Calculated properties

| Formula | Symmetry | System | Method | Remark | Result | experiment |
|---|---|---|---|---|---|---|
| AlW₂N₃ | P3m1, #156 | - | r2SCAN+D3(BJ)+SOC | doubtful: it includes the strain energy of another functional's geometry | formation energy -0.55 eV per atom | - |
| Al₂GaInP₄ | P3m1, #156 | - | GFN1-xTB (tight binding) | - | cell volume per atom 22.8 Å³/atom | - |
| Zn₄S₃Te | Cm, #8 | -2% (001) biaxial strain | r2SCAN | doubtful | direction-averaged hole mass m_h (harmonic mean) 0.372 m0 | - |
| cubic barium tin oxide | - | initialized in Pm-3m symmetry | PBEsol | - | cell volume per atom 14.1 Å³/atom | volume 13.87 Å³/atom (diffraction) |